First-principles data

In experiments on C18H10Cl2O2S2 (P-1) at ambient pressure, the optical gap is 2.08 eV (295 K, optical spectroscopy). Within r²SCAN50, triclinic C18H10Cl2O2S2 (P-1, triclinic) (P = 4 GPa) is found to have a calculated bandgap of 4.14 eV.
Within HSE06+D3(BJ), triclinic C14H12N2O4 (P-1, triclinic) (P = 6 GPa) is found to have a calculated bandgap of 3.36 eV.